Computed values

Task: estimate the B3LYP result for InBr in Cmcm (remark: it relaxed far from the starting structure).
Answer: calculated band gap 3.71 eV
In the lab, InBr (Cmcm) shows a band gap of 2.13 eV (single crystal, 2 K, wavelength-modulated absorption).

Task: estimate the vdW-DF-cx result for yttrium orthovanadate in No. 141.
Answer: lattice constant a 7.120 Å and lattice constant c 6.265 Å
As measured, it has a = 7.119, c = 6.29 Å (X-ray powder diffraction).

Q: What does HSEsol give for chalcopyrite FeAgSe2?
A: The calculated band gap is 1.57 eV.
Experiment gives it a band gap of 0.23 eV (chalcopyrite).

Q: What does r²SCAN give for bismuth thiophosphate in No. 73?
A: The lattice constant a is 11.224 Å, the lattice constant b is 10.666 Å and the lattice constant c is 19.848 Å.
When it is measured, a = 10.601, b = 11.112, c = 19.661 Å (diffraction, on the paper's own axes).

Q: What does vdW-DF-cx give for Tl6SI4 in No. 128?
A: The formation energy is -0.55 eV per atom.
Experimentally, it has a formation enthalpy of -595 kJ/mol (at 298 K, by electromotive force measurements).

Q: What does r²SCAN give for Y2C electride in R-3m?
A: The lattice constant a is 3.619 Å and the lattice constant c is 18.397 Å.
Measurements on it find a = 3.617, c = 17.96 Å (anti-CdCl2 type).

Task: estimate the HSEsol result for ThO2 in Fm-3m.
Answer: elastic constant C33 397 GPa, elastic constant C44 85.9 GPa and elastic constant C66 85.9 GPa
Experiment gives it a C44 of 79.7 GPa (cubic, single crystal, 298 K).

Q: What does HSE give for tetragonal sodium thioantimonate?
A: The lattice constant a is 7.181 Å and the lattice constant c is 7.343 Å.
In experiments on it, a = 7.163, c = 7.295 Å (tetragonal, synchrotron powder XRD).

Task: estimate the revPBE+D3 result for Cs4Ge(P2Se6)2 in Pca21.
Answer: volume 31.2 Å³ per atom
Experiment gives it a volume of 32.01 Å³/atom (293 K, diffraction).

Q: What does B3LYP give for zircon-type yttrium arsenate?
A: The formation energy is -2.58 eV per atom.

Task: estimate the RPA result for Pt2Al3 in P-3m1 (on the r2SCAN structure).
Answer: cohesive energy 5.21 eV per atom

Task: estimate the vdW-DF2 result for KYbW2O8 in C2/c.
Answer: volume 14.0 Å³ per atom

Q: What does revPBE+D3 give for beta-pyrochlore Os2RbO6?
A: The calculated band gap is 0.00 eV.
Experiment gives it a band gap of 0 eV (a metal, no gap).

Q: What does r²SCAN give for Bi12GeO20 in I23?
A: The lattice constant a is 10.197 Å.
As measured, Bi12GeO20 (I23) has a = 10.146 Å (single crystal).

Q: What does vdW-DF2 give for rocksalt sodium fluoride in No. 225?
A: The calculated band gap is 6.06 eV.
When NaF (Fm-3m) is measured, the band gap is 12.0 eV (298 K, approximate value).

Task: estimate the BEEF-vdW result for TaPbSe2 in No. 187.
Answer: volume 25.3 Å³ per atom
Experimentally, TaPbSe2 (P-6m2) has a volume of 23.96 Å³/atom (diffraction).

Task: estimate the PBE0 result for skutterudite Ru4LaSb12.
Answer: formation energy -0.53 eV per atom

Task: estimate the r2SCAN+rVV10 result for orthorhombic yttrium orthoferrite.
Answer: calculated least direct gap 1.64 eV
When it is measured, the band gap is 2.6 eV (n-type).

Task: estimate the GGA-PBEsol result for HoMnO3 in P63cm.
Answer: volume 11.9 Å³ per atom
In experiments on it, the volume is 12.43 Å³/atom (diffraction).

Q: What does vdW-DF3-opt2 give for AuCu3-type Pd3Lu?
A: The volume is 16.6 Å³ per atom.
When it is measured, the volume is 16.43 Å³/atom (diffraction).

Q: What does LAK give for hcp erbium metal?
A: The elastic constant C33 is 104 GPa, the elastic constant C44 is 31.6 GPa and the elastic constant C66 is 29.1 GPa.
When it is measured, the C33 is 85.54 GPa (hexagonal, single crystal, 298 K) and the C44 is 27.4 GPa (295 K, measured values compiled by Hearmon).

Q: What does r2SCANh give for ZnSeO3 in Pbca?
A: The calculated least direct gap is 5.60 eV.

Q: What does rVV10 give for calcite-type cobalt(II) carbonate?
A: The spin moment of Co is 2.48 μB.

Task: estimate the B3LYP result for rock-salt RbBr in Fm-3m.
Answer: lattice constant a 7.070 Å
As measured, it has a = 6.78 Å (fcc, 0 K, extrapolated from room temperature to static limit, zero-point motion removed).